First-principles data

At the SCAN+rVV10 level, Co substituting for Ni (Co$_{\mathrm{Ni}}$) in F$_6$NiPd (R$\bar{3}$) (1 out of 4) shows a calculated maximum gap around the Fermi energy of 0.909 eV and a calculated energy separation between the highest filled and lowest empty states of 0.909 eV.

At the DSH level, Au substituting for B (Au$_{\mathrm{B}}$) (site 1 of 2) in BN (P$\bar{6}$m2) (3.12% Au doping) (remark: doubtful) shows a calculated maximum gap around the Fermi energy of 3.199 eV. In experiments on undoped BN (P-6m2), the optical gap is 6.04 eV (deep-UV cryogenic micro-photoluminescence of the exciton).